crystal, space group, system, method, remark, result, experimental value
orthorhombic La₄Ge₂SSe, #65, -, DFT-PBEsol, -, heat of formation -1.51 eV/atom, -
tetragonal LuCu₂O₄, #88, +2% uniaxial strain along [001], DFT-PBEsol, -, net spin moment 0.12 Bohr magnetons per atom, -
orthorhombic KNp₂Te₆, #71, +3% biaxial strain in the (001) plane, DFT-HSE06, -, average DOS within approximately ±0.2 eV of the Fermi level 0.299 states/eV per atom, -
monoclinic NbW₄Mo₂, #8, -1.5% biaxial strain in the (001) plane, DFT-PBEsol, -, volume per atom 15.6 Å3/atom, -
trigonal Pb₂Zn₂SeTe₃, #156, -, PBE0, -, "theoretical direct gap Eg,dir 2.518 eV", -
WMoO₆, -, "isolated sheet, -0.8% biaxial strain in its plane", DFT-r2SCAN, -, harmonic mean of the directional hole effective masses 1.158 m_e; E_strain 1.914 meV per atom; mean in-plane 2D stress (positive = tensile) -1.865 N/m, -
monoclinic Sc₄AsSb₂Bi, #10, -, MACE-MPA-0 (machine-learned potential), -, volume per atom 24.7 Å3/atom, -
orthorhombic Pb₂Sn₂SeS₃, #65, +1% uniaxial strain along [001], MACE-MPA-0 (machine-learned potential), -, E_strain 0.376 meV per atom; uniaxial stress σ (positive in tension) 0.446 GPa, -
trigonal PdAu₂In, #156, -2.25% uniaxial strain along [11-20], DFT-PBEsol, -, volume per atom 17.5 Å3/atom, -
monoclinic Ir₃Se₂Te₄, #12, +0.75% uniaxial strain along [100], DFT-r2SCAN, -, volume per atom 22.7 Å3/atom, -
hexagonal ZrAuGa, #194, -, DFT-PBEsol, -, "elastic stiffness c33 156.6 GPa; elastic stiffness c44 55.11 GPa; νH 0.305; speed of sound (longitudinal, polycrystalline) 4.476 km s⁻¹; shear sound speed (polycrystalline) 2.369 km s⁻¹; Debye temperature from elastic constants 302.5 K", -
orthorhombic Ta₂Co₃NiSi₄, #21, -, MS1, -, net spin moment 0.07 Bohr magnetons per atom, -
langasite-type Ca₃Al₃Si₂TaO₁₄, -, -, DFT-PBEsol, -, total (electronic + ionic) dielectric constant 17.1, "static permittivity = 13.5 (in the basal plane, 295 K, free)"
rhombohedral Fe₆C₃N₂, #166, -, DFT-PBEsol, -, heat of formation 0.08 eV/atom, -
GeSi7C2, Imm2, +1.5% shear strain between [010] and [001], r²SCAN+SOC, -, average DOS within approximately ±0.2 eV of the Fermi level 0.051 states/eV per atom, -
HfZrV4Mo2C6, Pm, -, DFT-PBEsol, -, average DOS within approximately ±0.4 eV of the Fermi level 0.617 states/eV per atom, -
Ag5Mn2Sb, I4mm, -, DFT-r2SCAN, -, net spin moment 0.00 Bohr magnetons per atom, -
rhombohedral MgPb₄S₅, #166, -0.5% uniaxial strain along [11-20], DFT-HSE06, -, "theoretical direct gap Eg,dir 1.070 eV; E_strain 0.141 meV per atom; uniaxial stress σ (positive in tension) -0.322 GPa", -
YZnSn, P63/mmc, -, DFT-r2SCAN, "doubtful: the k-mesh, or the interpolation on it, may be too coarse", c-axis length 7.530 Å; min. Y–1NN distance 3.233 Å; longest Y–X distance (X = first-shell neighbor) 3.233 Å, -
tetragonal In₅N₂P₂Sb, #119, -, DFT-PBEsol, -, average DOS within approximately ±0.2 eV of the Fermi level 0.164 states/eV per atom, -
V2Se3, C2/m, +1.6% uniaxial strain along [010], r²SCAN+D3(BJ), -, volume per atom 19.6 Å3/atom, -
trigonal In₆TeSe₂S₃, #156, -1% uniaxial strain along [11-20], PBEsol+D3(BJ), -, theoretical Eg 0.00 eV, -
trigonal Pd₃Ag₆Sn₂Bi, #156, -, PET-OMat-S (machine-learned potential), -, volume per atom 19.1 Å3/atom, -
Hf3Nb2C4, C2/m, -, DFT-PBEsol, -, average DOS within approximately ±0.2 eV of the Fermi level 0.288 states/eV per atom, -
trigonal Zn₂Hg₂SSe₃, #156, +1.6% biaxial strain in the (0001) plane, Stillinger-Weber (force field), -, volume per atom 25.1 Å3/atom, -
hexagonal InSn, #187, -, RPA@r²SCAN, -, heat of formation 0.08 eV/atom, -
monoclinic Ba₂SrMgS₄, #10, -, DFT-PBEsol, without LO-TO splitting, highest phonon wavenumber at q = 0 (without LO–TO splitting) 266 1/cm, -
tetragonal Co₄Pt₅Cu, #123, +3% biaxial strain in the (001) plane, DFT-HSE06, -, net spin moment 1.03 Bohr magnetons per atom, -
orthorhombic HfZr₃Ti₄Ge₄, #38, -, PET-OMat-S (machine-learned potential), -, volume per atom 18.0 Å3/atom, -
Zr3TiO8, Cmmm, -, BEEF-vdW, -, heat of formation -3.34 eV/atom, -
AgCuZn4, C2/m, -, LDA (VWN), -, average DOS within approximately ±0.2 eV of the Fermi level 0.211 states/eV per atom, -
tetragonal Ag₄CuAl₅, #123, -, WC, -, average DOS within approximately ±0.2 eV of the Fermi level 0.376 states/eV per atom, -